| Compound | Space group | Case | Theory | Remark | Result | measured |
|---|---|---|---|---|---|---|
| SrTiO3 | P4mm | - | PBEsol | without LO-TO splitting | highest zone-center phonon frequency 547 cm⁻¹ | SrTiO3 (cubic perovskite, Pm-3m): highest zone-centre phonon = 544 cm⁻¹ (single crystal, 300 K, infrared ellipsometry) |
| CaMg2Sb2 | P-3m1 | +1.2% biaxial strain in the (10-10) plane | PBEsol | - | lowest optical phonon at the zone centre (negative if imaginary) 76.23 cm⁻¹; mean electronic relative permittivity 10.68; long-wavelength refractive index (mean over directions) 3.268 | - |
| Nb2CN | P4/mmm | +1.5% shear strain between [110] and [001] | PBE | - | computed band gap 0.00 eV | - |
| Fe2CoNi | P-6m2, no. 187 | - | r2SCAN | - | density of states within about 0.2 eV of the Fermi level 0.949 states/eV per atom; mean Fermi velocity 2.663 10⁵ m/s; spin polarisation near the Fermi level -73.43 %; largest spin moment on one atom 2.655 μB | - |
| KLaHf2O6 | P4/mmm, no. 123 | - | PBE | - | volume 14.1 Å³ per atom | - |
| PAsO4 | Pnma, no. 62 | -2.4% biaxial strain parallel to (001), zero out-of-plane strain | PBE+D3(BJ) | - | lowest optical phonon at the zone centre (negative if imaginary) 34.04 cm⁻¹ | - |
| Sc3TlB | Pm-3m, no. 221 | P = 6 GPa | PBEsol | - | density of states within about 0.2 eV of the Fermi level 1.029 states/eV per atom | - |
| LiAlS2 (lithium aluminum disulfide) | P3m1, no. 156 | -3% isotropic strain within the (0001) plane | PBEsol | - | lattice constant a 3.641 Å; lattice constant c 6.537 Å; density 2.169 g/cm³; mean distance to the nearest neighbour 2.210 Å; shortest distance from S to its first shell of neighbours 2.120 Å; longest distance from S to its first shell of neighbours 2.565 Å | - |
| wurtzite ZnO | P63mc | - | Tersoff (force field) | without LO-TO splitting | highest zone-center phonon frequency 662 cm⁻¹ | highest zone-centre phonon = 551.7 cm⁻¹ (single crystal, 10 K, inelastic neutron scattering) |
| Sr2HfMnO6 | P4/mmm, no. 123 | - | PET-OMat-S (machine-learned potential) | not the ground state | volume 13.1 Å³ per atom | - |
| Ti2TaVSi4 | Pmm2 | - | vdW-DF-cx | - | computed band gap 0.00 eV | - |
| PbZnSe2 | R-3m, no. 166 | -2.4% isotropic strain within the (0001) plane | SevenNet-l3i5 (machine-learned potential) | - | lowest optical phonon at the zone centre (negative if imaginary) -65.45 cm⁻¹ | - |